DFT results

- NaAlSnTe₃Se (P1): AM05 atomic volume 35.5 Å3/atom
- ScRhZn2 (I4/mmm): MS2 atomic volume 15.1 Å3/atom
- V₃Cr₂W₇ (Immm), (100) in-plane biaxial strain of +3.6%: PBEsol atomic volume 14.7 Å3/atom
- Mg₂SiO₄ (dimagnesium silicate) (P-3m1): PBEsol atomic volume 10.5 Å3/atom [measured: Mg2SiO4 (Pnma): volume = 10.33 Å³/atom (298 K, diffraction)]